How well do first-principles methods describe Gd3WO6Cl3 (P63/m)?

### Lattice constant a
| source | value | notes |
|---|---|---|
| expt. | 9.126 Å | single crystal, single-crystal XRD |
| PBE+U | 9.244 Å | calculated |

### Band gap
| source | value | notes |
|---|---|---|
| expt. | 3.65 eV | optical gap, powder, diffuse reflectance |
| r2SCAN | 3.20 eV | calculated |

### Lattice constant c
| source | value | notes |
|---|---|---|
| expt. | 5.267 Å | single crystal, single-crystal XRD |
| PBE+U | 5.34 Å | calculated |